* Sr2Pt3Al4Ge (space group P-4m2, #115): DFT-r2SCAN lattice constant a 4.373 Å, lattice constant c 10.45 Å
* Pt4Pd7Ni (space group P-3m1, #164), cobalt replacing palladium (site 3 of 4), x_Co = 3.57%: DFT-PBEsol lattice constant a 2.727 Å, lattice constant c 26.71 Å, mean distance from the doped site to its 12 nearest neighbours 2.656 Å, change in volume per atom -0.524 %
* Zr2PdPtIn4 (space group P4/mmm): DFT-r2SCAN lattice constant a 3.249 Å, lattice constant c 7.477 Å, density 9.921 g/cm³, mean distance to the nearest neighbour 2.896 Å, mean distance from Pd to its 8 nearest neighbours 2.825 Å, mean distance from Pt to its 8 nearest neighbours 2.825 Å
* FePd3 (space group P63/mmc, #194), ruthenium replacing iron, on 1 of 6 sublattice sites: DFT-r2SCAN lattice constant a 5.505 Å, lattice constant c 4.417 Å, mean distance from the doped site to its 12 nearest neighbours 2.741 Å, change in volume per atom 0.660 %
* Si3Ge2Sn (space group Pmm2, #25): DFT-r2SCAN lattice constant a 4.020 Å, lattice constant b 4.031 Å, lattice constant c 17.17 Å
* BiGaO3 (space group Pmc21, #26), tin replacing bismuth, on 1 of 6 sublattice sites: DFT-r2SCAN lattice constant a 3.604 Å, lattice constant b 5.851 Å, lattice constant c 6.108 Å, mean distance from the doped site to its 6 nearest neighbours 2.274 Å, change in volume per atom 0.150 %
* La4Ti3O12 (space group R-3), Sn substituting for Ti (site 2 of 2), 1 in 6: DFT-HSE06 lattice constant a 5.584 Å, lattice constant c 26.21 Å, mean distance from the doped site to its 6 nearest neighbours 2.053 Å, change in volume per atom 1.579 %
* BrCl (space group Cmcm, #63): r²SCAN+D3(BJ) lattice constant a 6.473 Å, lattice constant b 4.620 Å, lattice constant c 7.701 Å
* RaCuB2O5 (space group C2, #5), chromium replacing copper, on 1 of 6 sublattice sites: DFT-r2SCAN lattice constant a 6.568 Å, lattice constant b 9.250 Å, lattice constant c 4.162 Å, mean distance from the doped site to its 4 nearest neighbours 1.986 Å, change in volume per atom 0.366 %
* Mg6Pd2Cu (space group P-3m1, #164), iron replacing copper, on 1 of 4 sublattice sites: DFT-r2SCAN lattice constant a 4.596 Å, lattice constant c 8.572 Å, mean distance from the doped site to its 8 nearest neighbours 2.755 Å, change in volume per atom 0.161 %
* orthorhombic Sb2Se3 (space group Pnma, #62): HSE06+D3 lattice constant a 12.05 Å, lattice constant b 3.962 Å, lattice constant c 11.56 Å, density 5.782 g/cm³, mean distance to the nearest neighbour 2.623 Å, mean distance from Sb to its 3 nearest neighbours 2.687 Å; vs observed: a = 11.781, b = 3.977, c = 11.631 Å (powder X-ray diffraction, on the paper's own axes), density = 5.81 g/cm³ (orthorhombic, 298 K)
* La4BiAs2Te (space group P-1, #2): DFT-r2SCAN lattice constant a 9.006 Å, lattice constant b 9.022 Å, lattice constant c 9.033 Å, density 6.646 g/cm³, mean distance to the nearest neighbour 3.142 Å, mean distance from As to its 6 nearest neighbours 3.147 Å
* CoIrGeSi3 (space group Cm, #8): DFT-r2SCAN lattice constant a 6.575 Å, lattice constant b 3.793 Å, lattice constant c 7.259 Å, density 7.853 g/cm³, mean distance to the nearest neighbour 2.319 Å, mean distance from Co to its 8 nearest neighbours 2.317 Å
* BaB2PbO6 (space group R-3), S substituting for O, 1 in 24: DFT-HSE06 lattice constant a 5.132 Å, lattice constant c 18.33 Å, mean distance from the doped site to its nearest neighbour 1.857 Å, change in volume per atom 2.228 %
* SrCaCuN (space group Cmcm, #63): DFT-r2SCAN lattice constant a 3.747 Å, lattice constant b 19.36 Å, lattice constant c 4.716 Å, density 3.986 g/cm³, mean distance to the nearest neighbour 2.487 Å, mean distance from Sr to its 2 nearest neighbours 2.585 Å
* Pb4GeTe5 (space group C2/m, #12): DFT-r2SCAN lattice constant a 7.847 Å, lattice constant b 4.530 Å, lattice constant c 18.83 Å
* La2BiTe (space group I41/amd, #141): DFT-r2SCAN lattice constant a 6.578 Å, lattice constant c 13.17 Å, density 7.162 g/cm³, mean distance to the nearest neighbour 3.280 Å, shortest distance between two atoms 3.277 Å
* Hf2Zr2TaS10 (space group P-3m1, #164): r²SCAN+D3(BJ) lattice constant a 3.593 Å, lattice constant c 29.31 Å
* antifluorite Li6CoO4, manganese replacing lithium (site 2 of 2), x_Mn = 4.17%: DFT-HSE06 lattice constant a 6.552 Å, lattice constant c 4.632 Å, change in volume per atom 2.110 %
* InGaAsSb (space group P3m1, #156), mercury replacing gallium, on 1 of 9 sublattice sites: DFT-PBEsol lattice constant a 4.307 Å, lattice constant c 7.134 Å, mean distance from the doped site to its 4 nearest neighbours 2.712 Å, change in volume per atom 0.770 %
* CeN (space group Fm-3m): DFT-r2SCAN lattice constant a 5.037 Å, density 8.013 g/cm³, mean distance to the nearest neighbour 2.518 Å, shortest distance between two atoms 2.518 Å; vs observed: a = 5.01 Å (NaCl type), density = 8.076 g/cm³ (X-ray)
* Ti5Co4Al (space group P4/mmm): DFT-PBEsol lattice constant a 2.877 Å, lattice constant c 16.16 Å, density 6.236 g/cm³, mean distance to the nearest neighbour 2.561 Å, shortest distance between two atoms 2.491 Å
* Pb2SnSe2Te (space group P3m1, #156): DFT-HSE06 lattice constant a 4.402 Å, lattice constant c 10.88 Å
* alpha-CdP2, iron replacing cadmium, x_Fe = 12.5%: DFT-HSE06 lattice constant a 9.880 Å, lattice constant b 5.407 Å, lattice constant c 5.180 Å, mean distance from the doped site to its 4 nearest neighbours 2.472 Å, change in volume per atom -1.711 %